As measured, GeN2Zn (Pna21) at ambient pressure has a highest zone-centre phonon of 785.9 cm⁻¹ (single crystal, polarized micro-Raman). We ran PET-OMat-S (machine-learned potential) on GeN₂Zn (No. 160) (at 7.5 GPa) (remark: without LO-TO splitting) and found that its highest-frequency Γ mode without LO–TO splitting is 767 1/cm.

We ran PET-MAD-S 1.6 (machine-learned potential) on Ag₉BiInSn (No. 156) (remark: without LO-TO splitting) and found that its highest-frequency Γ mode without LO–TO splitting is 136 1/cm.

When ordered Hg₀.₅Cd₀.₅Se (No. 156) (on the lattice of HgZnSe2) is calculated with PBE (remark: without LO-TO splitting), the highest-frequency Γ mode without LO–TO splitting is 205 1/cm.

When ordered Na₀.₅Li₀.₅Te (No. 194) (at 1.5 GPa) is calculated with SevenNet-0+D3(BJ) (machine-learned potential) (remark: doubtful: it relaxed to a cell whose proportions differ from the given one's by over 8%; without LO-TO splitting), the highest-frequency Γ mode without LO–TO splitting is 232 1/cm.

When ordered Hf₀.₅Ti₀.₅O₂ (No. 14) is calculated with PET-MAD-S 1.6 (machine-learned potential) (remark: without LO-TO splitting), the highest-frequency Γ mode without LO–TO splitting is 796 1/cm.

When rutile CoF₂ is calculated with LDA (remark: without LO-TO splitting), the highest-frequency Γ mode without LO–TO splitting is 483 1/cm.

When AgIn₂Sn (No. 160) is calculated with SevenNet-l3i5 (machine-learned potential) (remark: without LO-TO splitting), the highest-frequency Γ mode without LO–TO splitting is 130 1/cm.

When InGaN2 (R-3m) is calculated with PBEsol (remark: without LO-TO splitting), the highest-frequency Γ mode without LO–TO splitting is 562 1/cm.